DFT results

C19H14F6N2 (P-1) (at p = 1.5 GPa) was studied in HSE06+D3 (remark: doubtful), where its m_h* (harmonic average over directions) equals 3.976 m0.
Be3CdHg3S7 (R3m) was studied in PET-OMAD-S (machine-learned potential), where its elastic stiffness c44 equals 22.52 GPa, its Poisson's ratio (Voigt–Reuss–Hill average) equals 0.337, its polycrystalline longitudinal sound velocity equals 4.145 km/s, its transverse wave speed c_T in a polycrystalline solid equals 2.055 km/s and its Debye temperature from elastic constants equals 253.0 K.
Within HSE, Cr3 Hf2 N6 Nb1 (P3m1) is found to have a calculated E_gap of 0.00 eV.
Within GGA-PBEsol, Ga1 Pb1 Si1 Y1 (P4/mmm) is found to have an E_form of -0.39 eV/atom.
inverse Heusler Ti2FeGa (F-43m) (uniaxial strain ε = +1.2% along [111]) was studied in r²SCAN, where its mean density of states in a window of roughly ±0.2 eV centred on E_F equals 1.625 states/eV per atom, its average v_F equals 1.504 10⁵ m/s, its E_strain equals 0.469 meV atom⁻¹ and its uniaxial stress (tension positive) equals 1.184 GPa.
Within LDA+U, Ba2MnB2O6 (C2/m) (spins alternating (010) planes) is found to have a net magnetic moment μ of 0.00 μB per atom.
Within r²SCAN, C2 N1 Y6 (C2/m) is found to have an E_form of -0.76 eV/atom.
TiCo6Si5 (Cmmm) (at 6 GPa) was studied in mBEEF, where its mean density of states in a window of roughly ±0.4 eV centred on E_F equals 0.324 states/eV per atom, its degree of spin polarisation around E_F equals 34.93 % and its maximum site-projected spin moment equals 1.071 Bohr magnetons.
Within GGA-PBEsol, Al7 As3 P2 Sb2 (Cm) is found to have a calculated E_gap of 0.58 eV.
Within r²SCAN, ordered Sc0.4In0.4Ga0.2N (R-3m) is found to have a bulk elastic modulus of 205 GPa.
Within r²SCAN, As2 Fe1 Rh1 Sr1 (C2) is found to have a calculated density of 6.908 g/cm3, a mean NN distance of 2.501 Å, a lattice parameter a of 5.640 Å, a unit-cell parameter b of 16.94 Å, a c of 6.606 Å and a β (conventional cell) of 115.1 deg.
Al5 Te6 (C2/m) was studied in optB88-vdW, where its mean density of states in a window of roughly ±0.4 eV centred on E_F equals 0.281 states/eV per atom.
C12H4I4Se2S4 (P-1) was studied in r2SCAN+rVV10, where its calculated E_gap equals 0.00 eV.
Within DFT-LDA, ordered Cs1.5Rb0.25K0.25CuP (Cm) (remark: doubtful: it includes the strain energy of another functional's geometry) is found to have an E_form of -0.34 eV/atom.
C1 K1 N5 O2 (Cc) (-1% biaxial strain parallel to (001)) was studied in r²SCAN (remark: doubtful), where its m_h* (harmonic average over directions) equals 5.254 m0.
Ag3 Cu1 In4 Te8 (P-4) was studied in r²SCAN, where its E_form equals -0.37 eV/atom.
KSmS2 (R-3m) was studied in r²SCAN, where its mean density of states in a window of roughly ±0.2 eV centred on E_F equals 0.669 states/eV per atom, its average v_F equals 0.563 10⁵ m/s, its degree of spin polarisation around E_F equals 100 % and its maximum site-projected spin moment equals 5.153 Bohr magnetons.
F1 H5 Rb2 Si1 (I4mm) was studied in r²SCAN, where its elastic stiffness c13 equals 12.41 GPa, its elastic stiffness c33 equals 28.57 GPa, its elastic stiffness c44 equals 10.08 GPa, its Poisson's ratio (Voigt–Reuss–Hill average) equals 0.280, its polycrystalline longitudinal sound velocity equals 3.498 km/s and its transverse wave speed c_T in a polycrystalline solid equals 1.935 km/s.
Within DFT-LDA, rock-salt YSe (Fm-3m) (+0.8% uniaxial strain along [001]) is found to have a mean density of states in a window of roughly ±0.2 eV centred on E_F of 0.482 states/eV per atom, an average v_F of 8.601 10⁵ m/s, an E_strain of 0.969 meV atom⁻¹ and a uniaxial stress (tension positive) of 1.721 GPa.
ordered Pd4Te0.5Se0.5 (C2) (+2% biaxial strain parallel to (001)) was studied in GGA-PBEsol, where its mean density of states in a window of roughly ±0.2 eV centred on E_F equals 0.677 states/eV per atom, its E_strain equals 3.957 meV atom⁻¹ and its average in-plane normal stress (+ tensile, − compressive) equals 1.951 GPa.
Br3 Cs1 Mn1 (P6_3/mmc) (-1% biaxial strain parallel to (0001)) was studied in HISS (remark: not the ground state; doubtful), where its m_h* (harmonic average over directions) equals 0.907 m0.
Au1 F2 Li1 (R-3m) was studied in r²SCAN, where its calculated E_gap equals 1.22 eV.
Cl5 Cs1 Ni1 Rb1 (Imm2) was studied in optPBE-vdW (remark: doubtful: it includes the strain energy of another functional's geometry), where its E_form equals -1.50 eV/atom.
Y6WO12 (R-3) was studied in r²SCAN, where its atomic volume equals 13.5 Å^3/atom. As measured, Y6WO12 (R-3) has a volume of 13.48 Å³/atom (diffraction).
NbSnPtS6 (P3m1) was studied in DFT-LDA (remark: doubtful: it includes the strain energy of another functional's geometry), where its E_form equals -0.71 eV/atom.
Co5 Ge3 (Cmmm) was studied in r²SCAN, where its net magnetic moment μ equals 0.50 μB per atom.
Within r2SCAN+D3(BJ), CdI2-type HfTe2 (shear strain of +2.25% between the [1-100] and [11-20] directions) is found to have a calculated E_gap of 0.00 eV.
Within WC, Ta6CuP2 (P-62m) is found to have a mean density of states in a window of roughly ±0.2 eV centred on E_F of 0.714 states/eV per atom.
C3 Si2 Sn7 (P3m1) was studied in WC (remark: doubtful: it includes the strain energy of another functional's geometry), where its E_form equals 0.50 eV/atom.
Ag1 Ni4 Sb1 Sn2 (I4/mmm) was studied in PET-OMat-S (machine-learned potential), where its atomic volume equals 17.6 Å^3/atom.
Within r2SCAN+D3(BJ), C6H10Cl4N4Sn (P-1) is found to have an atomic volume of 13.4 Å^3/atom.
Within AM05, Pd3 Pt1 Si4 Zr2 (P-4m2) is found to have an E_form of -0.85 eV/atom.